According to GGA-PBEsol, lutetium scandium selenide (LuScSe2) in P-3m1, no. 164 has a unit-cell parameter a of 3.798 Å, a c-axis lattice parameter of 26.37 Å, a density ρ of 7.618 g/cm^3 and an average nearest-neighbor distance of 2.709 Å.

Measurements on Ca3GeO (Imma) find a = 6.676, b = 9.441, c = 6.676 Å (single crystal, 100 K, single-crystal XRD, on the paper's own axes). At the HSE level, Ca3GeO in Imma, no. 74 shows a unit-cell parameter a of 6.666 Å, a b-axis length of 9.429 Å, a c-axis lattice parameter of 6.687 Å, a density ρ of 3.301 g/cm^3, an average nearest-neighbor distance of 2.516 Å and a shortest Ca nearest-neighbour distance of 2.366 Å.